DFT results

Formula; Symmetry; Case; Theory; Result; observed
wurtzstannite Cu₂ZnSnS₄; -; -; PBEsol; "photon energy at which the absorption coefficient reaches 10 μm⁻¹ 1.579 eV; reflectance (589 nm) 27.69 %; refractive index at 589 nm 3.067; k (589 nm) 0.653; refractive index at 193 nm 2.309; k (193 nm) 1.935"; Cu2ZnSnS4 (I-4): refractive index 2.694 (at 1549.8 nm, 300 K, spectroscopic ellipsometry)
SiO₂; Cc, no. 9; +4.5% [010]/[001] shear strain; HSE06; "theoretical minimum direct energy gap 7.406 eV; energy relative to the unstrained structure 2.678 meV/atom; shearing stress 1.239 GPa"; unstrained SiO2 (P42/mnm): optical gap 8.75 eV (single crystal, 290 K, optical absorption threshold)
Sr₂ZnO₂I₂; C2/m, no. 12; -; PBEsol; θ_D from the mean sound velocity 209.4 K; -
Zr₂Mo₂CrC₅; R3m, no. 160; uniaxial [0001] strain of -1%; r2SCAN; "length of lattice vector a 3.175 Å; unit-cell parameter c 37.72 Å; crystal density 7.358 g/cc; average nearest-neighbor distance 2.196 Å; min. C–1NN distance 2.129 Å; distance from C to its farthest first-shell neighbor 2.312 Å"; -
CoPt₂Pd₅; I4/mmm, no. 139; opposite spins on successive (001) layers; r2SCAN; "electronic DOS in a window of about ±0.4 eV centered on the Fermi energy 1.248 states/eV per atom; maximum local spin moment 2.366 μB"; -
PbSn₂S₃; P3̄m1, no. 164; uniaxial [11̄00] strain of -1.5%; r2SCAN; volume per atom 25.1 Å³/atom; -
YbPt; Pm3̄m, no. 221; -; TPSS; "electronic DOS in a window of about ±0.2 eV centered on the Fermi energy 0.260 states/eV per atom; average electron speed at the Fermi level 3.041 10⁵ m/s"; -
ordered HgS₀.₂₅Te₀.₇₅; P4̄3m, no. 215; biaxially strained by -1.5% in the (001) plane; PBEsol; volume per atom 31.9 Å³/atom; -
Al₁₃P₂; R3̄m, no. 166; -; HSE06; electronic DOS in a window of about ±0.4 eV centered on the Fermi energy 0.315 states/eV per atom; -
Fe₃Pt₂Ni₃; R3m, no. 160; -; EAM (force field); volume per atom 12.0 Å³/atom; -
Mg₇S₅Se₂; R3̄m, no. 166; -; HSE06; "length of lattice vector a 3.723 Å; unit-cell parameter c 63.84 Å; crystal density 3.175 g/cc; average nearest-neighbor distance 2.623 Å; min. Se–1NN distance 2.683 Å; distance from Se to its farthest first-shell neighbor 2.683 Å"; -
Mn2Co4AlSn; R-3m; on the lattice of Mn2Co4AlGe; PET-OMat-S (machine-learned potential); bulk modulus B 239 GPa; -
wurtzite SiC; -; -; MACE-MPA-0 (machine-learned potential); "c44 128.2 GPa; VRH Poisson's ratio 0.202; empirically predicted hardness H_V 24.42 GPa; v_L (polycrystal) 11.76 km/s; S-wave velocity of the polycrystalline material 7.182 km/s; θ_D from the mean sound velocity 1074 K"; "SiC (3-layer polytype, F-43m): Debye temperature 1110 K (calorimetric, T→0 limit from published cryogenic heat capacities); SiC (phase not stated): Poisson's ratio 0.19 (298 K), Knoop hardness 2600 kgf/mm² (500 g load), longitudinal speed of sound 11800 m/s, or 11.8 km/s (ceramic, 1.8% porosity), transverse speed of sound 7.6 km/s (macroscopically isotropic)"
Y₂PdAu₃Ga₄; P4̄m2, no. 115; -; r2SCAN+rVV10; ΔH_f -0.72 eV/atom; -
Ba₂CdBi₂; Cmc2₁, no. 36; in the Ba₂MgBi₂ lattice; HSE06; theoretical band gap E_g 0.45 eV; -
Cd4SnSiO8; P2/m; at 3 GPa; PBEsol; theoretical minimum direct energy gap 0.804 eV; -